Computed values

cubic zirconium carbide / PET-OMAD-S (machine-learned potential) (remark: without LO-TO splitting) / highest-frequency Γ mode without LO–TO splitting 395 cm⁻¹ [measured: zone-centre TO phonon = 13 THz (zone-centre optical mode, TO and LO not distinguished)]
NaCoSiO4 (space group #62) / PBE+U / lattice parameter along the a axis 10.04 Å / lattice parameter b 6.299 Å / lattice constant c 4.989 Å
Sn2CSiO8 (space group #5) / DFT (PBE) / average of the 4 shortest interatomic distances from the C site 1.406 Å
2H-WSSe / GFN1-xTB (tight binding) (remark: doubtful: it relaxed to a cell whose proportions differ from the given one's by over 8%) / average volume per atom 17.8 Å3/atom
chalcopyrite CuGaSe2 (space group I-42d) / DFT (PBEsol) / lowest ω_opt(Γ) (< 0 if imaginary) 61.90 cm⁻¹
Sc2Ge2O5 (space group P-3m1) / rVV10 / E_f -2.34 eV atom⁻¹
MgGeSn4O6 (space group P4mm), at 4.5 GPa / rev-vdW-DF2 (remark: doubtful: the gap is so narrow that the bands may be inverted) / me* 0.27 m_0
cubic SrF2 (space group Fm-3m) / PET-MAD-S 1.6 (machine-learned potential) / average volume per atom 16.2 Å3/atom [measured: volume = 16.26 Å³/atom (diffraction)]
KSrWNbO6 (space group #216) / r2SCAN meta-GGA / average volume per atom 12.7 Å3/atom
Cd2SeTe (space group P3m1) / rSCAN / structural energy difference relative to the P-4m2 form 6.13 meV per atom
gallium telluride (GaTe), ultrathin sheet / WC / E_vac − E_VBM 5.27 eV
MgCd2ZnTe4 (magnesium cadmium zinc telluride) (space group #156) / DFT (PBEsol) / E_f -0.48 eV atom⁻¹
TaVSe5 (tantalum vanadium selenide) (space group #6) / DFT (PBE) / calculated density 4.486 g/cm³ / mean distance to the closest neighbouring atom 2.360 Å / lattice parameter b 4.031 Å / lattice constant c 7.942 Å / β (conventional cell) 100.3 deg / average of the 6 shortest interatomic distances from the V site 2.584 Å
aluminum nitride (AlN) (space group #216), +1% [001] uniaxial strain / DFT (PBE) / ε(0) 8.6 [measured: AlN (F-43m): static permittivity = 8.07 (film, from the ellipsometric dielectric function)]
MgCuPBr (space group #123) / SCAN / computed band gap 0.00 eV
InGaPAs (space group #160) / r2SCAN meta-GGA / average volume per atom 24.3 Å3/atom
Ge3Si3N8 (space group #174), under biaxial strain of +1.2% in the (0001) plane / PET-OMat-S (machine-learned potential) / energy difference ΔE with respect to the unstrained lattice 4.557 meV per atom / average in-plane stress (σxx + σyy)/2 (tensile > 0) 5.209 GPa
Ba2TiVS6 (barium titanium vanadium sulfide) (space group #164) / r2SCAN meta-GGA (remark: doubtful) / electronic DOS in a window of about ±0.2 eV centered on the Fermi energy 0.235 states/eV per atom / degree of spin polarisation around EF 46.07 %
LaAs3O8 (space group #8) / DFT (PBEsol) / shortest O nearest-neighbour distance 1.702 Å / longest O bond length in the first coordination shell 2.067 Å
NiAs-type AuSn / PBE+D3(BJ) / electronic DOS in a window of about ±0.2 eV centered on the Fermi energy 0.323 states/eV per atom / avg. Fermi velocity vF 11.37 10⁵ m/s / GH 22.11 GPa / aggregate Young's modulus Y (VRH) 61.00 GPa / C11 102.8 GPa / C12 79.26 GPa [measured: Young's modulus = 87 GPa (nanoindentation)]
ScAlO3 (space group Cm) / DFT (PBE) / hole effective mass (harmonic mean over directions) 3.220 m_0
intermetallic TaWAl6 (space group #187) / RPBE / computed band gap 0.00 eV
SiGe (space group #40), +0.8% [100] uniaxial strain / DFT (PBEsol) (remark: without LO-TO splitting) / highest-frequency Γ mode without LO–TO splitting 465 cm⁻¹ [measured: Si0.5Ge0.5 (diamond-type random alloy, Fd-3m): highest zone-centre phonon = 490 cm⁻¹ (film, 300 K, Raman scattering)]
intermetallic IrPtCu6 (space group #187) / PET-OMat-S (machine-learned potential) / C44 42.55 GPa